Calculated properties

Q: What does r2SCAN+rVV10 give for hexagonal V3Ga (vanadium-gallium) in P6_3/mmc, hexagonal (remark: doubtful: the average over energy may be far from the value at the Fermi level itself, and can even change the other way)?
A: The density of states within about 0.2 eV of the Fermi level is 1.398 states/eV per atom.

Q: What does DFT-LDA give for cubic lanthanum dihydride?
A: The volume is 14.3 Å³ per atom.
Measurements on LaH2 (Fm-3m) find a volume of 15.17 Å³/atom (diffraction).

Task: estimate the CHGNet 0.3.0 (machine-learned potential) result for MoN in P63/mmc (-0.5% biaxial strain in the (11-20) plane).
Answer: volume 10.2 Å³ per atom
In experiments on unstrained MoN (P63mc), the volume is 10.01 Å³/atom (diffraction).

Q: What does PBEsol+DMFT give for orthorhombic Pt3TcO6 in Cmmm, orthorhombic (+1.5% equibiaxial strain in (010))?
A: The calculated band gap is 0.00 eV.

Task: estimate the r2SCAN-L result for Cu2PbSe2Te in Imm2 (remark: doubtful: it includes the strain energy of another functional's geometry).
Answer: energy of formation -0.21 eV per atom

Q: What does BEEF-vdW give for WTi2S6 in P-6m2?
A: The density of states within about 0.2 eV of the Fermi level is 0.357 states/eV per atom.

Task: estimate the DFT (PBEsol) result for tetragonal Mn8V in I4/mmm, tetragonal.
Answer: volume 10.7 Å³ per atom

Task: estimate the DFT (PBEsol) result for tetragonal ordered Hf0.5Zr0.5O2 in P-4m2, tetragonal (-1.2% equibiaxial strain in (001)).
Answer: volume 10.7 Å³ per atom

Q: What does DFT (r2SCAN) give for monoclinic TiTaSi3C5 in Cm, monoclinic (+2% [001] uniaxial strain)?
A: The lattice constant a is 10.48 Å, the lattice constant b is 3.172 Å, the lattice constant c is 8.154 Å, the density is 5.264 g/cm³, the mean distance to the nearest neighbour is 1.926 Å and the shortest distance from Ta to its first shell of neighbours is 2.067 Å.

Q: What does DFT (r2SCAN) give for cubic Ge7C in P-43m, cubic (-0.8% equibiaxial strain in (111))?
A: The density of states within about 0.2 eV of the Fermi level is 0.066 states/eV per atom, the energy relative to the unstrained cell is 1.777 meV/atom and the mean in-plane stress, positive in tension is -1.710 GPa.

Task: estimate the MS2 result for Nb2TaMo6 in C2/m (-3% uniaxial strain along [100]).
Answer: density of states within about 0.2 eV of the Fermi level 0.501 states/eV per atom

Q: What does DFT (r2SCAN) give for Mg2Cd2TeSe3 in Fmm2?
A: The volume is 29.1 Å³ per atom.

Q: What does DFT-LDA give for tetragonal MgTiO3 (magnesium titanate) in P4mm, tetragonal (remark: doubtful)?
A: The mean electron mass is 0.94 electron masses.

Task: estimate the DFT-LDA result for monoclinic PtTiTe4 in P2/m, monoclinic (external pressure of 1.5 GPa).
Answer: density of states within about 0.2 eV of the Fermi level 0.647 states/eV per atom

Q: What does vdW-DF-C09 give for MgZnSe2 in P3m1 (+4.5% uniaxial strain along [0001], other dimensions held)?
A: The calculated band gap is 1.53 eV.

Task: estimate the DFT-LDA result for tetragonal TaHf2Ge2 in P4/mbm, tetragonal.
Answer: density of states within about 0.2 eV of the Fermi level 0.402 states/eV per atom

Task: estimate the MS-PBEl result for Ti6RuRh in I4/mmm.
Answer: volume 15.9 Å³ per atom

Task: estimate the DFT (r2SCAN) result for monoclinic HgAg2SiSe2Te2 in Pm, monoclinic (-2.4% [001] uniaxial strain).
Answer: longest distance from Si to its first shell of neighbours 2.554 Å and mean transverse strain 0.874 %

Task: estimate the HISS result for trigonal RhNaRbF6 in P312, trigonal.
Answer: lowest optical phonon at the zone centre (negative if imaginary) -240.9 cm⁻¹

Q: What does MS-PBEl give for cubic ordered Cd0.75Zn0.25Te in P-43m, cubic?
A: The mean electron mass is 0.08 electron masses.

Task: estimate the DFT-LDA result for orthorhombic ZnNi2 in Immm, orthorhombic.
Answer: energy of formation -0.17 eV per atom

Task: estimate the DFT (PBEsol) result for orthorhombic La4GePTe2 in Imma, orthorhombic (ordering with Imma symmetry, 62% of pairs unlike).
Answer: longitudinal speed of sound in a polycrystal 4.216 km/s, transverse speed of sound in a polycrystal 2.347 km/s and elastic Debye temperature 249.7 K

Task: estimate the DFT (r2SCAN) result for trigonal Al3In3P2As4 in P3m1, trigonal.
Answer: mean electron mass 0.09 electron masses

Q: What does HSEsol give for orthorhombic CuPt6Co4Fe in Pmm2, orthorhombic?
A: The density of states within about 0.4 eV of the Fermi level is 0.358 states/eV per atom, the spin polarisation near the Fermi level is -34.60 % and the largest spin moment on one atom is 3.578 μB.

Task: estimate the DFT (r2SCAN) result for CuGeSiP3 in Cm (-0.75% biaxial strain in the (100) plane).
Answer: longest distance from Ge to its first shell of neighbours 2.431 Å and strain normal to the (100) plane 0.458 %

Q: What does hybrid DFT (HSE06) give for tetragonal ZnPd2Ag in P4/mmm, tetragonal (initially P4/mmm)?
A: The energy of formation is -0.49 eV per atom.

Q: What does DFT (r2SCAN) give for Hf2Nb2B3 in C2/m (+1% biaxial strain in the (001) plane)?
A: The lattice constant a is 11.03 Å, the lattice constant b is 3.432 Å, the lattice constant c is 5.629 Å, the density is 9.162 g/cm³, the mean distance to the nearest neighbour is 2.291 Å and the shortest distance from B to its first shell of neighbours is 2.250 Å.

Q: What does PET-OMAD-S (machine-learned potential) give for NbRh2Al5 in Cm?
A: The bulk modulus is 141 GPa.

Task: estimate the SOGGA11 result for Nb5MoSn2 in P-4m2 (-3% biaxial strain in the (001) plane).
Answer: volume 17.7 Å³ per atom

Task: estimate the hybrid DFT (HSE06) result for K2SrTa2O7 in I4/mmm (-1% uniaxial strain along [110]).
Answer: lattice constant a 3.964 Å, lattice constant c 21.91 Å, density 6.174 g/cm³, mean distance to the nearest neighbour 2.144 Å, shortest distance from O to its first shell of neighbours 1.848 Å and longest distance from O to its first shell of neighbours 2.107 Å
Measurements on unstrained K2SrTa2O7 (Ruddlesden-Popper type, I4/mmm) find a = 3.977, c = 21.706 Å.

Q: What does CHGNet 0.3.0 (machine-learned potential) give for rhombohedral RhRuSr2O6 in R-3, rhombohedral?
A: The shear modulus (Hill average) is 38.92 GPa, the Young's modulus (Hill average) is 107.2 GPa, the elastic constant C11 is 204.9 GPa, the elastic constant C12 is 133.6 GPa, the elastic constant C13 is 112.1 GPa and the elastic constant C33 is 192.9 GPa.

Task: estimate the vdW-DF2 result for monoclinic carbon tetrabromide in C2/c, monoclinic (external pressure of 2 GPa).
Answer: mean electron mass 2.02 electron masses